Computed values

crystal  symmetry  system  functional  calculated direct gap E_g,dir [eV]  experiment
2H-WSSe  P63mc  sheet, 1 layer  HSE  2.204  WSSe (alloy, P63/mmc): optical gap = 1.77 eV (1 layer, micro-photoluminescence peak)